[r2SCAN] InCuLa₂ (P4/mmm): number of electrons in occupied 5d states per La atom = 2.3, occupied La 5d band center relative to the Fermi level = -1.72 eV, number of electrons in occupied 4f states per La atom = 0.2, occupied La 4f band center relative to the Fermi level = -1.23 eV, number of electrons in occupied 3d states per Cu atom = 9.7, occupied Cu 3d band center relative to the Fermi level = -2.98 eV
[r2SCAN] Nb₃NaTe₄O₁₆ (P2₁/m): avg. Bader charge (Na) = 0.90 e, avg. Bader charge (Nb) = 2.93 e, avg. Bader charge (Te) = 2.45 e, avg. Bader charge (O) = -1.22 e
[r2SCAN] Th2Ni17-type Zn₁₇Y₂: average Bader volume of Y = 16.4 Å3, average Bader volume of Zn = 15.3 Å3
[r2SCAN] Co₂FeSc₂ (Immm) (remark: metallic, and in good metals electrons carry most of the heat): B/G ratio = 3.08, longitudinal sound velocity v_L = 5.39 km s⁻¹, transverse speed of sound = 2.57 km s⁻¹, average sound velocity = 2.89 km s⁻¹, Debye temperature (Θ_D) = 345 K, minimum lattice thermal conductivity = 0.94 W/(m·K)
[r2SCAN] NiCoLa₂Si₄ (Amm2): avg. Bader charge (La) = 1.48 e, avg. Bader charge (Co) = -0.68 e, avg. Bader charge (Ni) = -0.72 e, avg. Bader charge (Si) = -0.39 e
[r²SCAN+rVV10] CoK₂S₂ (Ibam): valence-band separation E_v1 − E_v2 within the VBM spin channel = 0.05 eV
[r2SCAN] HfMn4B2 (Cmmm): B quadrupolar coupling magnitude = 0.302 MHz, position of the highest-frequency peak in the boron NQR spectrum = 0.152 MHz
[r²SCAN+rVV10] C₄H₆CuN₆Na₂O₄ (P2/c): electron DOS effective mass = 23 mₑ, conduction-band effective DOS at 300 K = 2.8e+21 cm⁻³, energy difference from the first conduction band to the next with the same spin = 2.93 eV, hole density-of-states effective mass = 22 mₑ, effective density of states in the valence band at 300 K = 2.6e+21 cm⁻³, valence-band separation E_v1 − E_v2 within the VBM spin channel = 0.28 eV
[r²SCAN+rVV10] C₃₂H₂₈N₁₀O₄S₂ (P-1): average Bader volume of C = 10.5 Å3, average Bader volume of H = 5.7 Å3, average Bader volume of O = 17.8 Å3, average Bader volume of N = 15.6 Å3, average Bader volume of S = 5.6 Å3
[r2SCAN] MoTiB₂ (Amm2): G-modulus = 226 GPa, Young's modulus of elasticity = 533 GPa, Poisson coefficient = 0.18, density ρ = 6.70 g/cm^3, bulk modulus (K) = 276 GPa, elastic anisotropy (universal index) = 0.06
[r2SCAN] In₅Zn₂Y₄ (P2/m): mean atomic volume = 24.5 Å3/atom
[r2SCAN] Ti₄BaO₉ (Pmmn): r2SCAN band gap without spin-orbit coupling = 3.23 eV [experiment: band gap = 3.7 eV]
[r2SCAN] Sn₄Ni (P4/mmm): average Bader volume of Ni = 14.8 Å3, average Bader volume of Sn = 25.9 Å3
[HSE06] MoW₂Se₄S₂ (P3m1): calculated lowest direct bandgap = 1.15 eV, calculated E_gap with SO coupling = 0.83 eV, calculated direct band gap with SOC = 0.83 eV
[r²SCAN+rVV10] EuLiBr₄ (I4₁/a): Li-site V_zz = 0.07 ×10²¹ V/m², asymmetry parameter of the electric field gradient at Li = 0.00, Li quadrupolar coupling magnitude = 0.064 MHz, position of the highest-frequency peak in the lithium NQR spectrum = 0.032 MHz, Br-site V_zz = -9.75 ×10²¹ V/m², asymmetry parameter of the electric field gradient at Br = 0.63
[r²SCAN+rVV10] C8H8O2Se (P-1): average Bader volume of C = 9.2 Å3, average Bader volume of H = 6.4 Å3, average Bader volume of O = 15.5 Å3, average Bader volume of Se = 25.3 Å3
[r2SCAN] Cu3PO4 (I-42m): L* (CIELAB colour) = 42, a* = 0.00, yellowness (b*) = 0.00, CIELAB chroma = 0.00
[r²SCAN+U] BaMo2O2(P2O7)2 (P21/c): C44 = 33.8 GPa, C55 = 43.7 GPa, C66 = 32.3 GPa, C15 = -8.8 GPa, C25 = -2.7 GPa, C35 = -2.5 GPa
[r2SCAN] Pu₂LaO₆ (Immm): N(E_F) with SOC = 0.29 per eV per atom
[r²SCAN shifted to the HSE06 gap] NbP2O7 (P21): refractive index n (λ → ∞) = 1.73, electronic contribution to the dielectric constant = 3.00, refractive index at a wavelength of 589 nm = 2.00, long-wavelength Δn = 0.091, Δn(589 nm) = 0.386, direct-transition absorption onset at α = 1 × 10⁴ cm⁻¹ = 1.99 eV
[r²SCAN+rVV10] Zr₃Cs₄Se₁₄ (C2/c): mean atomic volume = 31.9 Å3/atom [experiment: volume = 31.93 Å³/atom (153 K, diffraction)]
[r2SCAN] Bi₂GeO₅ (Pnma): calculated lowest direct bandgap = 3.42 eV, calculated E_gap with SO coupling = 2.51 eV [experiment: Bi2GeO5 (orthorhombic, Cmc21): optical gap = 3.35 eV (powder, nanostructure, from absorption edge near 370 nm, nanosheet microflowers, UV-vis diffuse reflectance)]
[r2SCAN] Ti4CoBi2 (I4/mcm): Co quadrupolar coupling magnitude = 18.3 MHz, position of the highest-frequency peak in the cobalt NQR spectrum = 3.91 MHz, Bi-site V_zz = 13.0 ×10²¹ V/m², asymmetry parameter of the electric field gradient at Bi = 0.88, Bi quadrupolar coupling magnitude = 133 MHz, position of the highest-frequency peak in the bismuth NQR spectrum = 20.7 MHz
[r²SCAN+rVV10] Ba₂Se (P-3m1): net magnetization = 0.03 μB/atom
[r²SCAN+rVV10] GaScK₂Br₆ (R-3): formation energy per atom = -1.67 eV per atom
[r2SCAN] Be₂₂Re (Fd-3m): Re-site V_zz = 0.00 ×10²¹ V/m²
[r2SCAN] Ni₃Si₂ (Cmcm): N(E_F) = 0.29 per eV per atom
[r2SCAN] Mn₂LaSrO₆ (I-42m): mean atomic spin moment of manganese including its induced spin density = 3.49 μB
[r2SCAN] GaMgCaLi (F-43m): calculated energy band gap = 0.00 eV
[r2SCAN] CuGe₃As₄ (Pmn2₁): average Bader volume of Cu = 15.9 Å3, average Bader volume of Ge = 20.0 Å3, average Bader volume of As = 25.9 Å3
[r2SCAN] CuKO₂ (Cmcm): avg. Bader charge (K) = 0.86 e, avg. Bader charge (Cu) = 1.22 e, avg. Bader charge (O) = -1.04 e
[r²SCAN+rVV10] In₄SeS₅ (Pmmn): hydrostatic pressure coefficient of the energy gap = 30.6 meV/GPa, calculated band gap volume deformation potential = -1.65 eV, calculated direct-gap volume deformation potential a_V = -1.65 eV, bulk modulus (K) = 54.1 GPa